According to revTPSS, TaWCN [Pmn2_1, no. 31] (remark: doubtful: it includes the strain energy of another functional's geometry) has an energy of formation of -0.49 eV per atom.
According to r2SCAN, ordered Hg0.5Zn0.5Se0.5Te0.5 [R3m, no. 160] has an energy of formation of -0.39 eV per atom.
When Ba2PbO4 (I4/mmm) is measured, the band gap is 1.45 eV (powder, diffuse reflectance). According to rev-vdW-DF2, Ruddlesden-Popper barium orthoplumbate [I4/mmm, no. 139] has a calculated band gap of 1.30 eV.
At the PBEsol level, intermetallic V3Cr7W2 [Immm, no. 71] shows a density of states within about 0.4 eV of the Fermi level of 0.620 states/eV per atom, a shear modulus (Hill average) of 116.6 GPa, a Young's modulus (Hill average) of 305.5 GPa, a highest zone-centre vibration of the computed cell of 335.1 cm⁻¹, an energy of mixing from VW3 and VCr3 in the Fm-3m structure of 20.68 meV/atom and a Poisson's ratio (Hill average) of 0.309.
According to LDA, Ca2Zn4Al3Ga [C222] has a density of states within about 0.4 eV of the Fermi level of 0.339 states/eV per atom and an energy of mixing from CaZn2Al2 and CaZn2Ga2 in the I4/mmm structure of -2.084 meV/atom.
According to PBEsol, HfTa2N (hafnium tantalum nitride) [P4/nmm, no. 129] (at a pressure of 6 GPa) (remark: without LO-TO splitting) has a top optical phonon of 598 cm⁻¹.
At the PBEsol level, NiCuTe (nickel copper telluride) [P4/nmm, no. 129] (remark: without LO-TO splitting) shows a top optical phonon of 208 cm⁻¹.
According to r2SCAN, ordered SrS0.5Se0.5 [P4/mmm, no. 123] has a volume of 29.3 Å³ per atom.
According to r2SCAN, KSmSe2 [R-3m] (at 1.5 GPa) has a volume of 29.6 Å³ per atom.
At the r²SCAN+rVV10 level, HfTiNS [R3m, no. 160] shows a density of states within about 0.2 eV of the Fermi level of 0.614 states/eV per atom, a mean Fermi velocity of 4.098 10⁵ m/s, a Drude plasma energy (mean over directions) of 5.046 eV, a Drude plasma energy (in the basal plane) of 4.949 eV, a Drude plasma energy (along c) of 5.233 eV and a resistivity times mean free path, ρλ (mean over directions) of 9.288 10⁻¹⁶ Ω m².
At the PBEsol level, intermetallic ScRhZn4 [F-43m, no. 216] (+2.4% uniaxial deformation along [001]) (remark: without LO-TO splitting) shows a top optical phonon of 342 cm⁻¹.
According to PBEsol, Ag2GeS2Te [Cmc2_1, no. 36] has a mean electron mass of 0.06 electron masses.